DFT results

- InYSe3 [R3m]: HSE06+D3(BJ) calculated direct gap E_g,dir 1.564 eV, hole conductivity effective mass (directional harmonic mean) 0.581 mₑ
- ZnAl2HfO6 [R3]: DD-r²SCANH calculated direct gap E_g,dir 7.505 eV
- SnIn2CaO6 [R3], -0.75% (10-10) biaxial strain: GGA-PBEsol calculated direct gap E_g,dir 1.897 eV
- r-BN [R3m], +2% uniaxial strain along [11-20], other dimensions held: sX-LDA calculated direct gap E_g,dir 5.807 eV; vs experiment: BN (hexagonal (layered), P63/mmc): smallest direct gap = 6.42 eV (film, 300 K, photocurrent excitation spectroscopy)
- PdK2S2 [Immm]: CAM-B3LYP calculated direct gap E_g,dir 5.766 eV
- KNaRb2H4 [Cmmm]: revPBE0 calculated direct gap E_g,dir 4.575 eV, G_VRH 7.25 GPa, polycrystalline Young's modulus (Hill) 17.85 GPa, VRH Poisson's ratio 0.232, isotropic aggregate V_P 3.212 km/s, isotropic aggregate V_S 1.898 km/s
- AlGa3Sb4 [Amm2], uniaxial strain ε = -1.2% along [001]: HSE calculated direct gap E_g,dir 0.848 eV, E_strained − E_unstrained 0.831 meV per atom, σ (uniaxial, tension positive) -0.757 GPa
- GaRbAsH [P3m1]: optPBE-vdW calculated direct gap E_g,dir 0.682 eV